PET-OMat-S+D3(BJ) (machine-learned potential) predicts that AlInTe₃ in R3m has a volume of 30.7 Å³ per atom. DFT (PBEsol) predicts that CaAlCuS3 in Cmcm has a volume of 17.2 Å³ per atom. r²SCAN+rVV10 predicts that Ta₂MoS₂Se₄ in P3m1 has a volume of 21.5 Å³ per atom. r2SCAN meta-GGA predicts that Sc₆BC in P2/m has a volume of 20.6 Å³ per atom. PET-MAD-S 1.6 (machine-learned potential) gives La4PSe3 in I4/mmm (+0.75% biaxial strain in the (001) plane) a volume of 28.5 Å³ per atom. SevenNet-0 (machine-learned potential) gives ordered Mg₀.₅Zn₀.₅SnAs₂ in C2 a volume of 27.5 Å³ per atom. r2SCAN meta-GGA predicts that Pb₄Sn₃S₇ in Imm2 (ε_[100] = -3%, uniaxial) has a volume of 25.5 Å³ per atom. rev-vdW-DF2 predicts that N₂SeS₂O₂ in C2/c has a volume of 17.5 Å³ per atom. DFT (PBEsol) predicts that AgAsF₄ in Pmn2₁ has a volume of 12.8 Å³ per atom. r2SCAN meta-GGA gives CsRbNaYCl₆ in F4̄3m a volume of 30.4 Å³ per atom. r2SCAN meta-GGA predicts that Ru₄IrCu₃Al₈ in Amm2 has a volume of 13.2 Å³ per atom. CHGNet 0.3.0 (machine-learned potential) predicts that CrBi4Te7 in C2/m (-0.8% biaxial strain in the (010) plane) has a volume of 32.7 Å³ per atom. r2SCAN meta-GGA gives Cu₅Ge in R32 (ε_[112̄0] = -0.75%, uniaxial) a volume of 12.0 Å³ per atom. DFT (PBEsol) gives NaBrF₆ in R3̄m a volume of 13.8 Å³ per atom. DFT (PBEsol) gives YScGe₂O₇ in C2 a volume of 13.0 Å³ per atom. r²SCAN+D3(BJ) predicts that carbon diselenide (CSe₂) in Pnma has a volume of 29.2 Å³ per atom. DFT-LDA gives rutile NbO2 in P42/mnm a volume of 11.7 Å³ per atom. In the lab, NbO2 (I41/a) shows a volume of 11.71 Å³/atom (diffraction). DFT (PBEsol) gives LuNi₂Al₅ in Immm a volume of 15.7 Å³ per atom. HSE06 hybrid DFT predicts that MgZnSi in P6₃/mmc has a volume of 18.1 Å³ per atom. PET-OMAD-S (machine-learned potential) gives Ag₂Al in C2/c a volume of 16.0 Å³ per atom. HSE06+D3 predicts that CuNCO in P2₁/m (-1.5% biaxial strain parallel to (001)) has a volume of 14.3 Å³ per atom. r2SCAN meta-GGA gives MoWCo4Ni2 in Cmmm a volume of 11.4 Å³ per atom. r²SCAN+D3(BJ) gives VNO₂Cl₆ in Cmmm a volume of 21.2 Å³ per atom. MACE-MPA-0 (machine-learned potential) predicts that FeCo₂PtN in P4/mmm (P = 6 GPa) has a volume of 10.6 Å³ per atom. MACE-MPA-0+D3(BJ) (machine-learned potential) predicts that rock-salt yttrium nitride (+0.8% biaxial strain parallel to (110)) has a volume of 14.7 Å³ per atom. As measured, unstrained YN (Fm-3m) has a volume of 14.65 Å³/atom (diffraction). r2SCAN meta-GGA predicts that dinickel phosphide (Ni₂P) in I4/mcm has a volume of 11.5 Å³ per atom. In the lab, Ni2P (P-62m) shows a volume of 11.17 Å³/atom (diffraction). OFR2 gives B8 aluminum arsenide a volume of 18.0 Å³ per atom. Experimentally, AlAs (F-43m) has a volume of 22.67 Å³/atom (diffraction). DFT (PBEsol) gives Mg₃Au₂Hg₂Sb₄ in P3̄m1 a volume of 24.4 Å³ per atom. PET-OMat-S (machine-learned potential) predicts that ordered Ca₃Al₀.₅Ga₀.₅O in Fm3̄m has a volume of 22.5 Å³ per atom. BLYP predicts that BaSrAu4Sn4 in P4mm has a volume of 29.0 Å³ per atom. PET-MAD-S 1.6 (machine-learned potential) predicts that γ-zirconium monohydride (-0.8% biaxial strain parallel to (001)) has a volume of 13.0 Å³ per atom. In experiments on unstrained ZrH (P42/mmc), the volume is 13.01 Å³/atom (diffraction). r²SCAN+rVV10 predicts that hexagonal GST has a volume of 30.3 Å³ per atom.